crystal & space group & case & observed & theory & remark & result \\
\hline
monoclinic Y$_2$TaAsO$_8$ & Cm, monoclinic & -2% (100) biaxial strain & - & r2SCAN & - & electron band mass 1.58 mₑ \\
rhombohedral Ni$_4$GeSi$_3$ & R3, rhombohedral & +0.5% (0001) biaxial strain & - & LDA & - & D(E) averaged from about 0.2 eV below to about 0.2 eV above E$_F$ 0.327 states/eV per atom; strain energy per atom 0.472 meV/atom; mean in-plane stress σ$_∥$ (positive = tensile) 1.306 GPa \\
trigonal Ni$_2$PF & P3m1, trigonal & - & - & PBEsol & - & D(E) averaged from about 0.2 eV below to about 0.2 eV above E$_F$ 0.603 states/eV per atom; mean carrier speed at the Fermi energy 1.858 10⁵ m/s \\
tetragonal BaMg$_3$Al$_2$Nb$_2$O$_{12}$ & I4mm, tetragonal & - & - & SevenNet-l3i5 (machine-learned potential) & - & formation energy -2.56 eV atom⁻¹ \\
trigonal ScCu$_2$AlO$_4$ & P-3m1, trigonal & - & - & PBE & - & electron band mass 0.58 mₑ \\
CdInGaSe4 & I-4 & -1.5% biaxial strain in the (110) plane & - & PBEsol & - & atomic volume 26.5 A^3/atom \\
hexagonal Sc$_2$ZnGeO$_6$ & P-6m2, hexagonal & - & - & HSE06 & - & calculated E$_{gap}$ 1.45 eV \\
TlI & Fm-3m & +1% biaxial strain in the (001) plane, other dimensions held & unstrained TlI (Cmcm): band gap 2.8 eV & HSE06@PBE & - & calculated E$_{gap}$ 2.79 eV \\
tetragonal FePtNi$_6$ & P4/mmm, tetragonal & +1.5% uniaxial deformation along [001], cell otherwise fixed & - & EAM (force field) & - & strain energy per atom 1.699 meV/atom; uniaxial stress σ (positive in tension) 3.210 GPa \\
hexagonal AuCuSc$_2$O$_4$ & P-6m2, hexagonal & pressure: 9 GPa & - & r2SCAN & - & calculated E$_{gap}$ 2.30 eV \\
B3 AlP & - & +1.6% (111) biaxial strain & - & PBEsol & - & electron band mass 0.33 mₑ \\
GaSbSe3 & - & sheet & - & HSE06@PBE & - & calculated minimum direct band gap 1.602 eV \\
CaPbTi2O6 & P4mm & at 10 GPa & - & GLLB-SC & - & hole conductivity effective mass (directional harmonic mean) 0.890 mₑ \\
rhombohedral YSc$_6$N$_7$ & R-3m, rhombohedral & - & - & PBEsol & - & atomic volume 11.6 A^3/atom \\
trigonal Hf$_2$ZrS$_6$ & P-3m1, trigonal & -2.25% biaxial strain parallel to (0001), zero out-of-plane strain & - & HSE06@PBE & - & calculated minimum direct band gap 2.481 eV \\
orthorhombic AgCuO & Cmme, orthorhombic & - & - & PBE+D3 & - & atomic volume 15.7 A^3/atom \\
WMoGeSi3 & Cm & - & - & PBEsol & - & D(E) averaged from about 0.2 eV below to about 0.2 eV above E$_F$ 0.102 states/eV per atom \\
SrAl2ZrO6 & P-3m1 & - & - & MACE-MPA-0 (machine-learned potential) & - & stiffness matrix element C44 94.83 GPa \\
tetragonal La$_2$ScAlO$_6$ & P4/mmm, tetragonal & - & - & PBE & - & hole conductivity effective mass (directional harmonic mean) 0.762 mₑ \\
monoclinic LaMn$_2$O$_4$ & C2/c, monoclinic & - & - & PBE+U & - & formation energy -2.64 eV atom⁻¹ \\
tetragonal HfSnO$_4$ & I4$_1$/a, tetragonal & - & - & PBEsol & - & formation energy -2.66 eV atom⁻¹ \\
rock salt CdTe & Fm-3m, cubic & +0.5% (001) biaxial strain & unstrained CdTe (F-43m): volume 34.01 Å³/atom (diffraction) & PBE & - & atomic volume 28.9 A^3/atom \\
Ge2BiIn3Se8 & C222 & - & - & RPBE & - & D(E) averaged from about 0.4 eV below to about 0.4 eV above E$_F$ 0.259 states/eV per atom \\
Al3InN4 & I4/mmm & - & - & LDA & doubtful & hole conductivity effective mass (directional harmonic mean) 0.461 mₑ \\
YScInN3 & P3m1 & -1% uniaxial strain along [0001] & - & GW (G0W0@PBE) & - & calculated minimum direct band gap 2.916 eV \\
orthorhombic HfTiSe$_4$ & Cmmm, orthorhombic & pressure: 6 GPa & - & LDA & - & calculated E$_{gap}$ 0.00 eV \\
Mg$_2$SnBr$_6$ & - & sheet, biaxial strain ε$_∥$ = +1.6% & - & HSE03 & - & electron affinity χ 3.25 eV \\
rhombohedral Cd$_2$Zn$_3$S$_4$Se & R3m, rhombohedral & - & - & PBEsol & - & electron band mass 0.13 mₑ \\
orthorhombic BC$_2$P & P222$_1$, orthorhombic & [100] axis strained uniaxially by -1.2% & - & PBE0@PBE & - & calculated minimum direct band gap 2.379 eV \\
TaWSe$_4$ & - & sheet, ε$_{yy}$ = +2%, other strain components zero, y in-plane and ⊥ shortest lattice vector & - & PW91 & - & work function 5.33 eV \\
tetragonal NaZn$_2$Ge$_2$ & I4/mmm, tetragonal & [001] axis strained uniaxially by -2% & - & MACE-MPA-0 (machine-learned potential) & - & atomic volume 19.8 A^3/atom \\
cubic Ba$_2$BiTaO$_6$ & - & +1% (110) biaxial strain & - & PBEsol & - & strain energy per atom 1.896 meV/atom; mean in-plane stress σ$_∥$ (positive = tensile) 2.038 GPa \\